First-principles data

At the DFT (PBE) level, WCo2Al (Fm-3m) (spin-paired calculation) (remark: doubtful) shows an average DOS within approximately ±0.4 eV of the Fermi level of 1.321 states/eV per atom.

At the DFT (PBE) level, ordered Cd0.6Zn0.4O (R-3m) (uniaxial strain ∥ [0001]: +1%) shows a V/N of 12.2 Å³ per atom.

At the DFT-LDA level, TaNbCr3Mn (R3m) shows an average DOS within approximately ±0.2 eV of the Fermi level of 1.410 states/eV per atom.

At the GFN1-xTB (tight binding) level, zinc-blende BP (F-43m) shows a K_0 of 163 GPa. Measurements on it find a bulk modulus of 173 GPa (zinc blende, elastic measurements).

At the DFT (PBE) level, beta-Y2Si2O7 (C2/m) (uniaxial strain ∥ [001]: +0.8%) shows a lattice parameter a of 6.902 Å, a lattice constant b of 9.034 Å, a unit cell dimension c of 4.820 Å, a D_calc of 3.909 g/cc, an average nearest-neighbor distance ⟨d_NN⟩ of 1.757 Å and a shortest center-to-vertex distance in the O coordination polyhedron of 1.641 Å. Experimentally, Y2Si2O7 (C2/m) has a = 6.873, b = 8.97, c = 4.718 Å (298 K, on the paper's own axes). Experimentally, unstrained Y2Si2O7 (β, C2/m) has a density of 4.02 g/cm³ (theoretical (X-ray) density).

At the DFT (PBEsol) level, ordered Hf0.5Zr0.5N (P-6m2) shows an E_form of -1.94 eV/atom.

According to LDA (VWN), TaIrCo2 (P4/mmm) (under an applied pressure of 15 GPa) has an average DOS within approximately ±0.2 eV of the Fermi level of 0.764 states/eV per atom and an average electron speed at the Fermi level of 3.350 10⁵ m/s.

At the r2SCAN meta-GGA level, EuBaHfTiO6 (F-43m) (-1% equibiaxial strain in (001)) shows a highest spin moment of any atom of 6.509 μ_B.

According to TPSS, Au3Ag2In2Sn2 (Imm2) (-0.75% biaxial strain in the (100) plane) has an average DOS within approximately ±0.2 eV of the Fermi level of 0.354 states/eV per atom.

According to DFT-LDA, In3AlGa2N6 (P31m) has an E_form of -0.57 eV/atom.

According to r2SCAN meta-GGA, Ba2YPaO6 (Fm-3m) (under an applied pressure of 2.5 GPa) has a V/N of 16.7 Å³ per atom.

According to r2SCAN meta-GGA, ordered Ga0.75Al0.25N (P3m1) (biaxially strained by +3% in the (0001) plane, cell otherwise fixed) has a computed E_g (direct) of 2.390 eV. Experimentally, Ga0.75Al0.25N (alloy, P63mc) has a band gap of 3.95 eV (film, 106 nm, 300 K, spectroscopic ellipsometry).

According to DFT-LDA, rutile GeO2 (P4_2/mnm) (uniaxial strain ∥ [100]: +2%) has a computed band gap of 1.97 eV. Measurements on unstrained GeO2 (rutile, P42/mnm) find an optical gap of 5.35 eV (direct-allowed transition).

According to DFT (PBEsol), ordered Mg0.25Cd0.25Zn0.5O (Amm2) (uniaxial strain ∥ [010]: -1.6%) (remark: without LO-TO splitting) has a highest phonon wavenumber at q = 0 (without LO–TO splitting) of 573 cm-1.

At the DFT (PBEsol) level, Ba2SrTi3O9 (Cmmm) shows a longest Ti–neighbour distance in the first coordination sphere of 1.997 Å.

According to DFT (PBE), InBP2 (R3m) (-3% equibiaxial strain in (10-10)) has a perpendicular strain ε_⊥ along the (10-10) normal of 2.881 %.